DFT results

Within r2SCAN, FePO4-II (spins antiparallel between neighbouring (001) planes) is found to have a density of 3.881 g/cm³ and an avg. NN distance r_NN of 1.596 angstrom. In experiments on FePO4 (ε, Cmcm), the density is 3.84 g/cm³ (metastable high-pressure polymorph).
Within Vashishta (force field), α-quartz SiO2 in P3121 (-0.5% biaxial strain in the (0001) plane) is found to have an E(ε) − E(0) of 0.151 meV/atom and an average in-plane stress (tensile positive) of -0.389 GPa.
Within GFN1-xTB (tight binding), GeSi2 in Imm2, orthorhombic (ε_biax = +1.6% in the (001) plane, all other strains zero) is found to have an E(ε) − E(0) of 6.184 meV/atom and an average in-plane stress (tensile positive) of 2.589 GPa.
Within PBE, SiC in R-3m, rhombohedral is found to have a bulk modulus K of 191 GPa. In the lab, SiC (zinc-blende (B3, 3C), F-43m) shows a bulk modulus of 228 GPa (powder, 300 K, in situ synchrotron XRD).
Within PBE+D3(BJ), BiSbSe2I2 in Pmn21 (-1.5% biaxial strain in the (010) plane) is found to have a mean atomic volume of 30.7 Å³/atom.
WTi3Se3Te5 in P3m1 (on the lattice of WMo3Se3Te5) was studied in r²SCAN+rVV10, where its density of states within about 0.4 eV of the Fermi energy equals 0.544 states/eV per atom.
CoPd2Mn in Cm was studied in MACE-MPA-0 (machine-learned potential), where its formation energy per atom equals -0.03 eV per atom.
Within PBE, AlScN2 in P3m1, trigonal (+2.4% [11-20] uniaxial strain) (remark: without LO-TO splitting) is found to have a highest optical phonon frequency at Γ of 648 cm-1.
HfTe2 in P-3m1, trigonal was studied in optB88-vdW, where its density of states within about 0.2 eV of the Fermi energy equals 0.191 states/eV per atom and its mean Fermi velocity ⟨v_F⟩ equals 3.792 10⁵ m/s.
SiSn in P63mc, hexagonal was studied in vdW-DF-cx, where its lowest optical phonon frequency at Γ (imaginary shown as negative) equals 41.73 cm-1.
B2NP in P-6m2 was studied in vdW-DF, where its calculated E_g equals 0.65 eV.
Within rVV10, NbBiSn2O6 in Pmm2, orthorhombic is found to have an average electron effective mass of 0.60 mₑ.
Within HSE06@PBE, a freestanding sheet of MoSSe (remark: doubtful) is found to have an electron affinity of 4.12 eV.
Al3Ga in Cmmm, orthorhombic was studied in PET-OMat-S (machine-learned potential), where its formation energy per atom equals 0.03 eV per atom.
Nb3WO8 in P2/m (at 20 GPa) was studied in PBE, where its mean atomic volume equals 10.8 Å³/atom.
HfSnPtSe6 in P3m1 was studied in PBE+D3(BJ), where its mean atomic volume equals 23.3 Å³/atom.
Within PBEsol, TiNbN2 in P-6, hexagonal (cell parameters taken from NbRuN2) is found to have a density of states within about 0.4 eV of the Fermi energy of 0.417 states/eV per atom.
Within Stillinger-Weber (force field), Hg3S2Se in Imm2, orthorhombic (cell parameters taken from Cd3S2Se) is found to have a bulk modulus K of 65 GPa.
Within PBE, NbBaO2S in P4/mmm, tetragonal is found to have a bulk modulus K of 122 GPa.
Within LDA, zinc-blende BP in F-43m, cubic (under biaxial strain of +1.2% in the (110) plane) is found to have an E(ε) − E(0) of 4.009 meV/atom and an average in-plane stress (tensile positive) of 5.288 GPa.
Within HSE06, PtCrRb4F12 in R-3m, rhombohedral is found to have a total magnetic moment per atom of 0.11 μB per atom.
Within SevenNet-0 (machine-learned potential), VMo2N3 in P-6m2 is found to have a polycrystalline shear modulus in the Voigt-Reuss-Hill approximation of 97.61 GPa, a Hill Young's modulus E_H of 264.5 GPa, an elastic modulus C11 of 431.6 GPa, an elastic modulus C12 of 242.9 GPa, an elastic modulus C13 of 172.8 GPa and an elastic modulus C33 of 729.8 GPa.
InTe in Fm-3m, cubic (P = 2 GPa) was studied in AM05, where its mean atomic volume equals 28.6 Å³/atom. As measured, InTe (Fm-3m) at ambient pressure has a volume of 29.22 Å³/atom (diffraction).
Within SCAN, Ga3Al5Au4 in P-42m, tetragonal (P-42m configuration, 42% heteroatomic pairs) is found to have a density of states within about 0.4 eV of the Fermi energy of 0.327 states/eV per atom.
Ge2CO6 in C222 was studied in LDA, where its formation energy per atom equals -1.51 eV per atom.
Within PBE, Ca2Hg2AsSb in P4mm, tetragonal (cell parameters taken from Na2Ca2AsSb) is found to have an avg. NN distance r_NN of 2.962 angstrom and an average distance from the Hg site to its first coordination shell of 2.948 angstrom.
Within PBEsol, Nb2Pd3Se8 in Pbam, orthorhombic (-3.6% [100] uniaxial strain) is found to have a lattice parameter a of 10.34 angstrom, a b of 15.20 angstrom, a lattice parameter c of 3.555 angstrom, a density of 6.760 g/cm³, an avg. NN distance r_NN of 2.467 angstrom and a minimum first-shell coordination distance d_min of Se of 2.418 angstrom.
Within PBEsol, ZrHfO4 in P-4m2, tetragonal (P = 12 GPa) is found to have a lattice parameter a of 3.518 angstrom, a lattice parameter c of 5.028 angstrom, a density of 8.903 g/cm³, an avg. NN distance r_NN of 2.065 angstrom, a minimum first-shell coordination distance d_min of O of 2.059 angstrom and a d_max from O to its first coordination shell of 2.070 angstrom.
Within r²SCAN+rVV10, VWHf2O8 in Cmmm, orthorhombic is found to have a total magnetic moment per atom of 0.25 μB per atom.
Within PBE+D3(BJ), ZrHfSe2Te2 in Pm, monoclinic (-2.4% [001] uniaxial strain) is found to have a density of states within about 0.2 eV of the Fermi energy of 0.229 states/eV per atom, an E(ε) − E(0) of 4.319 meV/atom and a uniaxial stress (+ tensile, − compressive) of -2.089 GPa.
CsGeBrI2 in P4/mmm, tetragonal (cell parameters taken from CsGeClI2) was studied in PET-MAD-S 1.6 (machine-learned potential) (remark: without LO-TO splitting), where its highest optical phonon frequency at Γ equals 81 cm-1.
h-BN in P63/mmc, hexagonal (under biaxial strain of +0.75% in the (0001) plane) was studied in LDA, where its E(ε) − E(0) equals 3.290 meV/atom and its average in-plane stress (tensile positive) equals 8.306 GPa.